Simulation summary

At the r²SCAN level, arsenopyrite-type RhSb₂ (+2.4% uniaxial strain along [100]) shows a volume of 22.4 Å³/atom. Experimentally, unstrained RhSb2 (P21/c) has a volume of 21.58 Å³/atom (diffraction).
According to GGA-PBEsol, Ba₂CuAsBi (Cmc2₁, orthorhombic) has a volume of 32.2 Å³/atom.
At the MS-PBEl level, Mn₃As (Pm-3n, cubic) (remark: doubtful) shows a volume of 12.1 Å³/atom.
At the GGA-PBEsol level, Ga₂AlB₂As₅ (Cm, monoclinic) shows a volume of 18.8 Å³/atom.
At the HSE06+D3 level, CH₄N₂Se (P4/nmm, tetragonal) (at 0.5 GPa) shows a volume of 11.9 Å³/atom.
At the PET-MAD-S 1.6 (machine-learned potential) level, Hg₂Cd₄S₃Se₃ (P3m1, trigonal) (-0.8% biaxial strain in the (0001) plane) shows a volume of 27.1 Å³/atom.
According to PET-MAD-S 1.6 (machine-learned potential), ZnGaAsS (R3m, rhombohedral) (+1.6% biaxial strain in the (0001) plane) has a volume of 21.9 Å³/atom.
According to GGA-PBEsol, Pb2Sn2HgS5 (Cm) (Cm order with 62% unlike pairs) has a volume of 24.6 Å³/atom.
At the PET-OMat-S (machine-learned potential) level, B19 TiAu (Pmma) shows a volume of 17.1 Å³/atom. When TiAu (Pm-3m) is measured, the volume is 17.23 Å³/atom (diffraction).
At the BEEF-vdW level, CdHgMgTe3 (I4mm) (at 1 GPa) shows a volume of 28.6 Å³/atom.
At the GGA-PBEsol level, TiZnIn₂ (P4/mmm, tetragonal) shows a volume of 18.1 Å³/atom.
According to r2SCAN-L, YAl₂Ga₆ (P6/mmm, hexagonal) has a volume of 18.5 Å³/atom.
At the PET-OMAD-S (machine-learned potential) level, Ir₄Rh₄Zn₄Al₃Ge (P-42m, tetragonal) shows a volume of 13.3 Å³/atom.
According to HSE, CaHfSiGeO7 (P1) has a volume of 12.8 Å³/atom.
At the r²SCAN level, Ba₂Ir₃O₈ (C2/m, monoclinic) shows a volume of 15.2 Å³/atom.
At the rev-vdW-DF2 level, ordered InSe₀.₅S₀.₅ (R3m, rhombohedral) shows a volume of 28.2 Å³/atom.
At the N12 level, Mg2Ni8ZnAu (P-4m2) shows a volume of 12.3 Å³/atom.
According to GGA-PBEsol, BaMnOsO₆ (P312, trigonal) (-4.5% biaxial strain in the (0001) plane) (remark: doubtful) has a volume of 13.6 Å³/atom.
According to PET-MAD-S 1.6 (machine-learned potential), ordered Hg₀.₂₅Zn₀.₇₅S₀.₇₅Te₀.₂₅ (R3m, rhombohedral) (+0.8% biaxial strain in the (0001) plane) has a volume of 23.2 Å³/atom.
According to MACE-MPA-0 (machine-learned potential), Cr₈Ru (I4/mmm, tetragonal) (+1.5% biaxial strain in the (001) plane) has a volume of 12.3 Å³/atom.
According to MACE-MPA-0 (machine-learned potential), HfZr₄C₄P (I4/mmm, tetragonal) has a volume of 14.1 Å³/atom.
According to GGA-PBEsol, Pb2GeO4 (P21/c) has a volume of 15.8 Å³/atom.
According to GGA-PBEsol, Co₈RhIr (P3m1, trigonal) has a volume of 11.3 Å³/atom.
According to WC, ordered Si₀.₅Sn₀.₅ (P6₃mc, hexagonal) has a volume of 27.4 Å³/atom.
According to PET-OMAD-S (machine-learned potential), Rb4O8ICl3 (Imm2) has a volume of 20.3 Å³/atom.
At the GFN1-xTB (tight binding) level, ordered Hf₀.₂Ti₀.₈C (R-3m, rhombohedral) shows a volume of 10.2 Å³/atom.
At the GGA-PBEsol level, Mg2SnSiAs4 (I-4) (+2% biaxial strain in the (100) plane) shows a volume of 25.9 Å³/atom.
According to GGA-PBEsol, CoPt₆In (P4/mmm, tetragonal) (remark: not the ground state) has a volume of 15.0 Å³/atom.
At the r²SCAN level, NbW₇ (P4/mmm, tetragonal) shows a volume of 16.1 Å³/atom.
At the r2SCAN+rVV10 level, LaBi2O4Cl (P4/mmm) (+1% biaxial strain in the (001) plane) shows a volume of 17.8 Å³/atom.
At the GFN1-xTB (tight binding) level, Ga₆AlN₆As (R3m, rhombohedral) (at 2 GPa) shows a volume of 13.9 Å³/atom.
According to rVV10, C2ZnN2 (I-42d) (at 4 GPa) has a volume of 14.8 Å³/atom.